First-principles data

Crystal & Symmetry & Case & Theory & Remark & Electron band mass [mₑ] & experimental value \\
\hline
CdZnCl4 & - & sheet & DFT-PBE & - & 0.45 & - \\
Cd$_{2}$Se$_{4}$TeZn$_{3}$ & Imm2, No. 44 & - & r²SCAN+D4 & - & 0.11 & - \\
PbSnI6 & - & sheet, +1.2% biaxial strain in its plane & GLLB-SC & - & 1.54 & - \\
Na2GeO3 & Cmc21 & +2.25% biaxial strain in the (001) plane, other dimensions held & DFT-PBEsol & - & 0.42 & - \\
2H-tungsten telluride & - & - & r²SCAN+rVV10 & - & 0.47 & - \\
CrMg$_{2}$O$_{8}$Se & Amm2, No. 38 & - & DFT-PBEsol & doubtful & 2.77 & - \\
SrO & P4/nmm & - & PBEsol+D3(BJ) & - & 0.37 & SrO (Fm-3m): electron mass = 0.77 m_e (polaron, Hall mobility) \\
Al$_{2}$GaIn$_{2}$N$_{5}$ & R3m, No. 160 & - & DFT (LDA) & - & 0.15 & - \\
GeMg$_{4}$O$_{8}$Si & P3m1, No. 156 & lattice parameters set to Mg$_{4}$SnSiO$_{8}$ values & DFT-r2SCAN & - & 0.42 & - \\
tantala & Pmm2, No. 25 & uniaxially strained by +3% along [010], zero transverse strain & DFT-PBEsol & - & 0.54 & - \\
scandium niobate & P-4m2, No. 115 & - & rSCAN & doubtful & 0.68 & - \\
MgCdPb2O6 & R3 & - & DFT-r2SCAN & - & 0.16 & - \\
CdSe$_{4}$Zn$_{3}$ & Pmm2, No. 25 & ε$_{biax}$ = +3.6% in the (100) plane & PBE+D3 & - & 0.06 & - \\
YNbO4 & P-4m2 & at 4 GPa & DFT-PBEsol & doubtful & 0.61 & - \\
Ge$_{5}$Si & Imm2, No. 44 & - & mBJ & doubtful & 0.15 & - \\
aluminium phosphate & I-4, No. 82 & -2.25% biaxial strain parallel to (001), zero out-of-plane strain & GLLB-SC & - & 0.59 & - \\
BrI$_{2}$PbRb & Pmmm, No. 47 & under 1.5 GPa pressure & DFT-PBEsol & - & 0.22 & - \\
BaLi$_{2}$O$_{7}$Ta$_{2}$ & I4/mmm, No. 139 & -0.75% [110] uniaxial strain & vdW-DF-cx & - & 0.42 & - \\
Al$_{4}$CdO$_{8}$Zn & F-43m, No. 216 & - & DFT-PBE & - & 0.33 & - \\
HfLa$_{2}$O$_{6}$Pb & R-3, No. 148 & - & DFT-PBEsol & doubtful & 1.72 & - \\
InGaP2 & Cm & - & DFT-PBE & - & 0.07 & InGaP2 (alloy, F-43m): electron mass = 0.092 m_e (film, optically detected cyclotron resonance) \\
La5YO9 & Cm & -3.6% biaxial strain in the (010) plane & DFT-PBEsol & - & 1.26 & - \\
scandium aluminate & Cm, No. 8 & uniaxially strained by -2.4% along [100], zero transverse strain & DFT-r2SCAN & doubtful & 1.66 & - \\
STO & P4mm, No. 99 & ε$_{biax}$ = -0.8% in the (001) plane & DFT-r2SCAN & - & 0.61 & SrTiO3 (phase not stated): electron mass = 5 m_e (1.4e+20 carriers per cm³, 0.3 to 4 K, density-of-states, all ellipsoids, n-type, electronic heat capacity) \\
MgO$_{2}$Zn & P3m1, No. 156 & ε$_{biax}$ = -3% in the (10-10) plane & vdW-DF-cx & - & 0.31 & - \\
B$_{4}$In$_{4}$N$_{12}$ScY$_{3}$ & P3m1, No. 156 & - & DFT-PBEsol & - & 0.60 & - \\
AlSe$_{3}$Y & R32, No. 155 & - & DFT-PBEsol & - & 0.64 & - \\
BaBeS$_{2}$ & P3m1, No. 156 & - & DFT-PBEsol & - & 0.33 & - \\
Li$_{2}$O$_{6}$TiW & Pmm2, No. 25 & - & DFT-r2SCAN & doubtful & 0.59 & - \\
ScGe2SbSe5 & P3m1 & - & DFT (LDA) & - & 0.60 & - \\
In2GaAlS6 & Cm & - & DFT (LDA) & - & 0.17 & - \\
BeCd$_{2}$Se$_{4}$Zn & Pm, No. 6 & ε$_{biax}$ = -0.75% in the (100) plane & mBJ & - & 0.20 & - \\